Simulation summary

TaNbCN (space group Pm), O substituting for C (next to 2 Nb and 4 Ta), 12.5% O; DFT (PBEsol); lattice constant a: 5.137 Å; b-axis lattice constant: 2.857 Å; lattice parameter c: 5.942 Å; mean dopant–neighbour distance over the 6 closest atoms: 2.257 Å; per-atom volume change ΔV/V<sub>0</sub>: -0.330 %
ZrTiInN (space group P-6m2, #187), (11-20) slab, 4.8 Å thick film; r2SCAN meta-GGA; E<sub>vac</sub> − E<sub>F</sub>: 3.63 eV
MgCoO<sub>2</sub> (space group Pmn2<sub>1</sub>, #31), V<sub>Co</sub>[0] defect, 32-atom supercell; DFT (PBE) (remark: not the ground state); total spin moment m<sub>s</sub> of the cell: 23 Bohr magnetons; maximum local spin moment: 2.449 Bohr magnetons
ordered Hf<sub>0.75</sub>Ti<sub>0.25</sub>S<sub>1.25</sub>Se<sub>0.75</sub> (space group P3m1, #156), Nb<sub>Ti</sub> defect, 1 of 4 replaced; PBE+D3(BJ) (remark: doubtful); total spin moment m<sub>s</sub> of the cell: 0.120 Bohr magnetons; maximum local spin moment: 0.036 Bohr magnetons
LiI (lithium iodide) (space group Fm-3m, #225), (110) slab, 8.5 Å thick film; DFT (PBEsol); valence band maximum below the vacuum level: 5.84 eV [experiment: LiI (Fm-3m): ionisation energy = 7.3 eV (photoemission threshold)]
TiN (titanium nitride); DFT (PBE); atomic volume: 9.6 A^3/atom [experiment: volume = 9.51 Å³/atom (diffraction)]
InGa<sub>2</sub>P<sub>3</sub> (space group P6<sub>3</sub>mc, #186), (10-10) slab, 10.2 Å thick film; AM05; valence band maximum below the vacuum level: 4.87 eV
MnFePtGa (space group F-43m, #216), (110) slab, 4.2 Å thick film; DFT (PBEsol) (remark: doubtful: it includes the strain energy of another functional's geometry); surface energy: 2.06 J/m²
InB2N3 (space group R-3c), sheet, 1 layer; PBE+D2; valence band maximum below the vacuum level: 5.22 eV
Fe<sub>2</sub>Ni (space group C2/m, #12), (100) slab, 18.4 Å thick film; DFT (PBEsol); average nearest-neighbor distance ⟨d<sub>NN</sub>⟩: 2.438 Å; film thickness t from the outermost nuclear positions: 16.46 Å; minimum nearest-neighbour distance: 2.407 Å
Pb2SeTe (space group R-3m), (11-20) surface, 9.0 Å film; RPBE; valence band maximum below the vacuum level: 4.71 eV
NiAs-type chromium antimonide, (10-10) slab, 10.4 Å thick film; DFT-LDA; mean density of states in a window of roughly ±0.2 eV centred on E<sub>F</sub>: 0.465 states/eV per atom; spin polarisation of the electronic states near the Fermi level: 49.61 %; maximum local spin moment: 3.502 Bohr magnetons
In4P2AsSb (space group Pmm2); PET-OMat-S (machine-learned potential); Voigt–Reuss–Hill shear modulus: 25.66 GPa; polycrystalline Young's modulus (Hill): 65.37 GPa; Hill-averaged Poisson ratio: 0.274; empirical Vickers hardness estimate: 3.874 GPa; longitudinal sound velocity v<sub>l</sub> (polycrystalline): 4.045 km/s; polycrystalline transverse sound velocity: 2.258 km/s
BaSbCl (space group Cc, #9), (010) slab, 5.3 Å thick film; DFT (PBE) (remark: doubtful: the cells may differ in a second way, such as a distortion that only some of them made, so their differences needn't come from the stated change); surface energy: -0.14 J/m²
Co (space group Fm-3m), (111) surface, 12.0 Å film; revPBE (remark: doubtful: it includes the strain energy of another functional's geometry); surface energy: 2.22 J/m² [experiment: Co (Fm-3m): mean surface energy = 1.95 J/m² (solid-vapour, near melting point)]
ordered InTe<sub>0.125</sub>S<sub>0.125</sub>Se<sub>0.75</sub> (space group R3m, #160); r2SCAN+D3(BJ); lattice constant a: 8.079 Å; lattice parameter c: 25.57 Å